C26H26S2 (P-1): theory against experiment

Volume: calculated: r2SCAN+rVV10 9.01 Å³/atom; rVV10 9.056 Å³/atom; r2SCAN+D3(BJ) 9.089 Å³/atom | experiment: 9.44 Å³/atom (120 K, diffraction)